MnCo3 (P4/mmm)
functional: r²SCAN
on-site magnetic moment m_Mn: 3.45 μ_B
expt.: Co0.75Mn0.25 (alloy, Fm-3m): ordered moment 0.21 μB (for Mn, average moment)

NiHCl4 (#2)
functional: r2SCAN+U+rVV10
size of the H NMR quadrupolar coupling CQ: 0.159 MHz
highest NQR transition frequency for H: 0.121 MHz

Sc2AuZn3 (Fmmm)
functional: r²SCAN
bare conduction-electron plasma energy Ep: 4.69 eV
lowest bare plasma energy over all polarisations: 3.89 eV
lowest volume plasmon energy Ep: 6.99 eV
plasmonic quality factor −ε1/ε2 at 633 nm: 0.46
solar-weighted absorptance of an optically thick sample: 40 %
VLT (10 nm film): 36 %

Ti3P (#82)
functional: r²SCAN
second-order elastic constant C11: 273 GPa
second-order elastic constant C12: 105 GPa
second-order elastic constant C13: 80.9 GPa
second-order elastic constant C33: 296 GPa
second-order elastic constant C44: 87.0 GPa
second-order elastic constant C66: 91.9 GPa

CdAl2Br8 (C2/m)
functional: r2SCAN+rVV10 shifted to the HSE06 gap
direct absorption onset at α = 1 μm⁻¹: 4.59 eV
computed E_onset − Eg: 0.23 eV
direct absorption onset at α = 10 μm⁻¹: 4.94 eV
coefficient of direct absorption for 589 nm light: 0.00 per μm
η_max of an ideal 0.5 μm thick solar cell (direct transitions only): 0.0 %

Sr2Ag3InGa4 (#115)
functional: r²SCAN
average volume per atom: 22 Å³/atom

Cs2Ti6O13 (#12)
functional: r²SCAN
dNN(Ti–O): 1.75 angstrom
dNN(Cs–O): 2.86 angstrom

Sc6Os7Al16 (#225)
functional: r²SCAN
CIELAB lightness L*: 76
color coordinate a*: 1
CIELAB b*: 7
C*: 7

ScZr14Ta (#38)
functional: r²SCAN
average net Bader charge per Sc atom: 1.21 e
average net Bader charge per Zr atom: 0.07 e
average net Bader charge per Ta atom: -2.14 e

MgInSn (#10), 119Sn Mössbauer spectrum
functional: r²SCAN
δIS (Sn, rel. to CaSnO3 or SnO2): 2.56 mm/s
quadrupolar splitting for Sn: -0.34 mm/s
electric field gradient Vzz at Sn: 3.78 ×10²¹ V/m²
Sn quadrupolar asymmetry parameter ηQ: 0.67

CaFe2O4-type strontium scandate
functional: r²SCAN
electric field gradient Vzz at Sr: -5.13 ×10²¹ V/m²
Sr quadrupolar asymmetry parameter ηQ: 0.75
size of the Sr NMR quadrupolar coupling CQ: 37.9 MHz
highest NQR transition frequency for Sr: 6.01 MHz

CsTa(PO4)2 (#12)
functional: r²SCAN
linear pressure coefficient of Eg: 43.0 meV/GPa
computed band-gap deformation potential dE_g/d ln V: -1.07 eV
computed hydrostatic deformation potential of the lowest direct gap (dE/d ln V): -1.58 eV
inverse volume compressibility: 24.9 GPa